Simulation summary

Li2YAlSeS3 (space group Pm) (cell parameters taken from Li2YScSeS3) was studied in PBEsol (remark: without LO-TO splitting), where its maximum zone-center phonon frequency (no LO-TO splitting) equals 362 cm-1.

Na3Mg2BiO6 (space group C2/m) was studied in HSE06 (remark: without LO-TO splitting), where its maximum zone-center phonon frequency (no LO-TO splitting) equals 589 cm-1.

Within PET-OMAD-S (machine-learned potential), MgPtO3 (space group Cmcm) (remark: without LO-TO splitting) is found to have a maximum zone-center phonon frequency (no LO-TO splitting) of 686 cm-1.

LaFeF6 (space group Fm-3m) (-1.6% (110) biaxial strain) was studied in r²SCAN (remark: without LO-TO splitting), where its maximum zone-center phonon frequency (no LO-TO splitting) equals 625 cm-1.

Within PBEsol, CdB2GeO6 (space group R-3) (remark: without LO-TO splitting) is found to have a maximum zone-center phonon frequency (no LO-TO splitting) of 1226 cm-1.

Within PET-OMat-S (machine-learned potential), Ca2Pd (space group I4/mcm) (remark: without LO-TO splitting) is found to have a maximum zone-center phonon frequency (no LO-TO splitting) of 192 cm-1.

CsHg2GaSe4 (space group I222) was studied in r²SCAN+D3(BJ)-ATM (remark: without LO-TO splitting), where its maximum zone-center phonon frequency (no LO-TO splitting) equals 247 cm-1.

Within r²SCAN, PdNiIn (space group P4/nmm) (on the lattice of PdNiGe) (remark: without LO-TO splitting) is found to have a maximum zone-center phonon frequency (no LO-TO splitting) of 297 cm-1.

Within r²SCAN, Mg2CdZn3Te6 (space group P3m1) (remark: without LO-TO splitting) is found to have a maximum zone-center phonon frequency (no LO-TO splitting) of 290 cm-1.

Within Stillinger-Weber (force field), CdZn6Se7 (space group R3m) (remark: without LO-TO splitting) is found to have a maximum zone-center phonon frequency (no LO-TO splitting) of 333 cm-1.

Hf2HgI2Br2 (space group C2/m) (cell parameters taken from Ti2HgI2Br2) was studied in r²SCAN (remark: without LO-TO splitting), where its maximum zone-center phonon frequency (no LO-TO splitting) equals 199 cm-1.

Within PBEsol, ZnHOF (space group R3m) (started as Cm) (remark: without LO-TO splitting) is found to have a maximum zone-center phonon frequency (no LO-TO splitting) of 3152 cm-1.

BaMn2Bi2 (space group I4/mmm) (at 1 GPa) was studied in PBEsol (remark: without LO-TO splitting), where its maximum zone-center phonon frequency (no LO-TO splitting) equals 195 cm-1.

KCd2InSe2S2 (space group Fmm2) was studied in r²SCAN (remark: without LO-TO splitting), where its maximum zone-center phonon frequency (no LO-TO splitting) equals 322 cm-1.

Within r²SCAN, Al2B2AsP3 (space group Pm) (remark: without LO-TO splitting) is found to have a maximum zone-center phonon frequency (no LO-TO splitting) of 691 cm-1.

ThTlInF6 (space group P-6) (-1.5% biaxial strain in the (0001) plane) was studied in HSE06 (remark: without LO-TO splitting), where its maximum zone-center phonon frequency (no LO-TO splitting) equals 449 cm-1.

Within PBEsol, BiSbTe3 (space group P21/m) (remark: without LO-TO splitting) is found to have a maximum zone-center phonon frequency (no LO-TO splitting) of 164 cm-1. As measured, BiSbTe3 (alloy, R-3m) has a highest zone-centre phonon of 155.5 cm⁻¹ (Raman).

Within r²SCAN+D4, LiMg2GaS4 (space group I-42m) (remark: without LO-TO splitting) is found to have a maximum zone-center phonon frequency (no LO-TO splitting) of 363 cm-1.

Within r²SCAN, Hf3TaO (space group Pm-3m) ([110] axis strained uniaxially by +4.5%) (remark: without LO-TO splitting) is found to have a maximum zone-center phonon frequency (no LO-TO splitting) of 526 cm-1.

Co2NbSi2 (space group I4/mmm) (cell parameters taken from Co2HfSi2) was studied in PET-OMat-S (machine-learned potential) (remark: without LO-TO splitting), where its maximum zone-center phonon frequency (no LO-TO splitting) equals 509 cm-1.

Within SevenNet-l3i5+D3(BJ) (machine-learned potential), Ba2LaO3F (space group P4/nmm) (remark: without LO-TO splitting) is found to have a maximum zone-center phonon frequency (no LO-TO splitting) of 526 cm-1.

Within r²SCAN, LuAgSSe (space group R-3m) (-3% (11-20) biaxial strain) (remark: without LO-TO splitting) is found to have a maximum zone-center phonon frequency (no LO-TO splitting) of 310 cm-1.

Ag3BiSe4 (space group C2/m) was studied in r²SCAN (remark: without LO-TO splitting), where its maximum zone-center phonon frequency (no LO-TO splitting) equals 190 cm-1.

Within PET-OMat-S (machine-learned potential), MnBeZn2O4 (space group I-42m) ([110] axis strained uniaxially by -0.8%) (remark: without LO-TO splitting) is found to have a maximum zone-center phonon frequency (no LO-TO splitting) of 647 cm-1.